According to HSE06 with spin-orbit coupling where it matters, averaged at 300 K, over all directions, N2SrZn2 (P-3m1, no. 164) has a mean hole mass in HSE06 of 0.75 mₑ. At the r2SCAN meta-GGA level, GaLuO4Zn (C2/m, no. 12) shows a density of 7.47 g/cm³, an energy above competing phases of 27 meV/atom and a cohesive energy of 5.45 eV/atom. At the band alignment in G0W0 (on r2SCAN's bands) level, the (100) face of Ga2LiNaO12Si4 (C2, no. 5) (remark: a learned potential puts a cut that couldn't be used 0.23 J/m² lower) shows an ionisation energy by G0W0 at the most stable face of 9.90 eV and an electron affinity by G0W0 at the most stable face of 1.87 eV. According to HSE06 hybrid DFT, scheelite-type lutetium vanadate has a calculated band gap of 4.19 eV. When LuVO4 (I41/amd) is measured, the band gap is 3.87 eV (luminescence excitation spectra). According to r2SCAN meta-GGA, La2O7Pt2 (Fd-3m, no. 227) has a magnetic moment of 0.00 μB/atom. At the r2SCAN meta-GGA level, NTi3Zr (Cm, no. 8) shows a calculated band gap of 0.00 eV. At the r2SCAN meta-GGA level, the (310) surface of CaLa4N4 (I4/m) shows a work function of 2.27 eV. According to r2SCAN+rVV10, BaIn2Te4 (Cccm) has a calculated least direct gap of 1.40 eV.